DFT results

r²SCAN predicts that Hf3AsN (space group Cmcm) has a volume per atom of 16.0 Å^3/atom. HSE06 gives BaSb2O6 (space group P-31m) a volume per atom of 15.8 Å^3/atom. Experimentally, it has a volume of 15.59 Å³/atom (294 K, diffraction). HSE06 predicts that strontium aluminum nitride (Sr3Al2N4) (space group Pnna, #52) has a volume per atom of 15.6 Å^3/atom. r²SCAN gives titanium copper silicide (TiCuSi) (space group Pnma, #62) a volume per atom of 13.6 Å^3/atom. r2SCAN+rVV10 gives yttrium tin selenide (Y5SnSe4) (space group I4/m, #87) a volume per atom of 25.0 Å^3/atom. r²SCAN predicts that Ag2CdGeTe4 (space group I-42m) has a volume per atom of 32.3 Å^3/atom. r²SCAN predicts that La5CS4 (space group C2/m, #12) has a volume per atom of 24.8 Å^3/atom. r2SCAN+rVV10 gives Ba2AsI (space group R-3m, #166) a volume per atom of 41.2 Å^3/atom. r²SCAN predicts that LaCrOS2 (space group Pnma, #62) has a volume per atom of 17.7 Å^3/atom. In the lab, LaCrOS2 (Pnma) shows a volume of 17.41 Å³/atom (diffraction). r2SCAN+rVV10 predicts that platinum telluride (Pt2Te3) (space group R-3m, #166) has a volume per atom of 24.0 Å^3/atom. In experiments on it, the volume is 23.54 Å³/atom (diffraction). r2SCAN+rVV10 predicts that cubic antiperovskite Mg3AsN has a volume per atom of 14.8 Å^3/atom. r²SCAN predicts that Y8P4S3 (space group C2/m, #12) has a volume per atom of 23.3 Å^3/atom. r²SCAN predicts that high-temperature trivanadium pentoxide (space group C2/c, #15) has a volume per atom of 10.1 Å^3/atom. Experimentally, it has a volume of 10.17 Å³/atom (diffraction). HSE06 predicts that CuAuTeSe3 (space group P21/m, #11) has a volume per atom of 24.8 Å^3/atom. r²SCAN gives nickel selenide (Ni3Se8) (space group R-3, #148) a volume per atom of 19.4 Å^3/atom. r2SCAN+U predicts that copper zinc oxide (Cu2ZnO4) (space group I41/a, #88) has a volume per atom of 9.7 Å^3/atom. r²SCAN gives the V-Co-Ni compound V6CoNi (space group Pm-3, #200) a volume per atom of 12.4 Å^3/atom. HSE06 gives neodymium oxysulfide (space group P-3m1, #164) a volume per atom of 18.5 Å^3/atom. In the lab, it shows a volume of 18.31 Å³/atom (diffraction). r²SCAN predicts that the Sc-Ni-Ga compound ScNiGa3 (space group Pnma, #62) has a volume per atom of 15.8 Å^3/atom. r2SCAN+U predicts that barium titanium oxide (Ba2Ti6O13) (space group C2/m, #12) has a volume per atom of 12.8 Å^3/atom. r2SCAN+rVV10 gives Ag2GaBSe4 (space group P1) (no spin) a volume per atom of 21.4 Å^3/atom. r²SCAN gives Ni6BeSi (space group P4/mmm) a volume per atom of 10.1 Å^3/atom. HSE06 gives hexagonal lithium peroxide a volume per atom of 8.0 Å^3/atom. In the lab, Li2O2 (P63/mmc) shows a volume of 8.37 Å³/atom (diffraction). r²SCAN predicts that the Sc-Ag-Al compound Sc2AgAl (space group Fm-3m, #225) has a volume per atom of 20.0 Å^3/atom. r2SCAN+rVV10 gives orthorhombic copper zinc silicon sulfide a volume per atom of 17.7 Å^3/atom. Experimentally, Cu2ZnSiS4 (Pmn21) has a volume of 18.26 Å³/atom (296 K, diffraction). r2SCANh predicts that sodium orthoantimonate (space group P2/c, #13) has a volume per atom of 12.0 Å^3/atom. Measurements on Na3SbO4 (P2/c) find a volume of 12.21 Å³/atom (diffraction). r2SCAN+rVV10 gives lanthanum indium oxide (La3In5O12) (space group Ia-3d, #230) a volume per atom of 14.8 Å^3/atom. r²SCAN gives the Mg-Zr compound MgZr2 (space group R-3m, #166) a volume per atom of 23.5 Å^3/atom. r²SCAN predicts that calcium lanthanum sulfide (space group I-42d, #122) has a volume per atom of 23.6 Å^3/atom. r²SCAN gives Mn4Fe3Al (space group Immm) a volume per atom of 12.7 Å^3/atom. r²SCAN predicts that barium niobium oxide (Ba3Nb16O23) (space group Cmmm, #65) has a volume per atom of 13.0 Å^3/atom. r2SCAN+rVV10 predicts that the Ti-Nb-In compound Ti4NbIn3 (space group P4/mmm, #123) has a volume per atom of 18.3 Å^3/atom.